First-principles data

IrO$_2$ (P4$_2$/mnm), (001) facet, 7.9-Å-thick slab
functional: PBE
work function Φ: 4.95 eV

W$_3$MoSSe$_7$ (P3m1), neutral molybdenum self-interstitial ($\mathrm{Mo_{i}}$), 36-atom simulation cell, with respect to the elemental phases
functional: PET-OMat-S (machine-learned potential)
remark: doubtful: it includes the strain energy of another functional's geometry
formation energy: 3.42 eV

Fe$_4$Co$_3$Ni (I4/mmm), neutral vacancy on the nickel sublattice (VNi), supercell of 32 atoms
functional: PBE
average DOS within approximately ±0.4 eV of the Fermi level: 0.831 states/eV per atom
spin polarization near the Fermi level: -63.19 %
cell spin magnetic moment: 67.76 Bohr magnetons
largest local magnetic moment (spin contribution): 2.828 Bohr magnetons

In$_3$Al$_2$P$_3$As$_2$ (Cm)
functional: PBEsol
m$_e$*: 0.08 m₀

IrInBi (F-43m), (110) facet, 9.1-Å-thick slab
functional: LDA
⟨d$_{NN}$⟩: 2.709 angstrom
film thickness (nucleus to nucleus): 7.156 angstrom
shortest interatomic contact: 2.628 angstrom

α-Si$_3$N$_4$
functional: HSE06@PBE
theoretical largest spacing between adjacent energy levels near the Fermi level: 6.090 eV
theoretical electronic gap between occupied and empty levels: 6.090 eV
expt.: optical gap 5.6 eV (powder, diffuse reflectance edge)

Co (Fm-3m)
functional: SevenNet-l3i5 (machine-learned potential)
volume: 10.9 Å³ per atom
expt.: volume 11.17 Å³/atom (diffraction)

CeCo2Si2 (I4/mmm), neutral missing Si atom (VSi), 25 atoms per supercell, pure elements as reference
functional: PBEsol
formation energy: 3.64 eV

Ti$_3$Cr$_3$S (Cm), (010) facet, 11.4-Å-thick slab
functional: LDA
remark: doubtful
theoretical band gap E$_g$: 0.00 eV

BaZrAl4Si3Ge (Pm)
functional: RPBE
remark: doubtful: it includes the strain energy of another functional's geometry
E$_f$: -0.17 eV atom⁻¹

CdMnTe$_2$ (P-3m1)
functional: PET-OMat-S (machine-learned potential)
volume: 26.8 Å³ per atom

scheelite SrWO4 (I41/a), (001) surface, 5.9 Å film
functional: HSE06@PBE
VBM depth below vacuum: 8.25 eV

InGaO$_2$ (P3m1)
functional: LDA
remark: doubtful
average DOS within approximately ±0.2 eV of the Fermi level: 0.119 states/eV per atom

MoWHO$_5$ (Imm2), distant pair
functional: PBE
minimum H–H separation: 3.799 angstrom

TaPbS$_2$ (P6$_3$/mmc), niobium incorporated on the tantalum sublattice (NbTa), 25% Nb doping
functional: PBEsol
remark: doubtful: differences from other cells or methods may come from unequal k-meshes, smearings or other settings
average DOS within approximately ±0.4 eV of the Fermi level: 0.331 states/eV per atom

Ca$_3$Sr (Pm-3m), (111) facet, 12.9-Å-thick slab
functional: SevenNet-0 (machine-learned potential)
surface energy γ: 0.20 J/m2

rock-salt YAs (Fm-3m), (001) surface, 17.5 Å film
functional: PBE
theoretical band gap E$_g$: 0.00 eV

InGa$_2$P$_3$ (P3m1), neutral hydrogen interstitial defect ($\mathrm{H_{i}}$), 24-atom simulation cell, with respect to the elemental phases
functional: PBEsol
formation energy: 1.73 eV

FeNi$_3$B$_4$ (Amm2), (010) facet, 5.7-Å-thick slab
functional: PBE
theoretical band gap E$_g$: 0.00 eV

Ag$_8$SO$_3$ (F-43m)
functional: PBEsol
volume: 19.2 Å³ per atom

In$_2$Ga$_3$As$_5$ (R3m), (11-20) facet, 4.1-Å-thick slab
functional: PBE
electron affinity: 3.64 eV

CsCl-type CsI (Pm-3m), neutral Cs vacancy, 32-atom cell, Cs-rich
functional: PW91
remark: doubtful: it includes the strain energy of another functional's geometry
formation energy: 4.18 eV

InF$_3$ (R-3c), (11-20) facet, 5.4-Å-thick slab
functional: PBEsol
VBM depth below vacuum: 9.67 eV

CoFe$_2$ (Cmmm), (010) facet, 5.9-Å-thick slab
functional: LDA
remark: doubtful
average DOS within approximately ±0.2 eV of the Fermi level: 0.881 states/eV per atom
spin polarization near the Fermi level: -32.85 %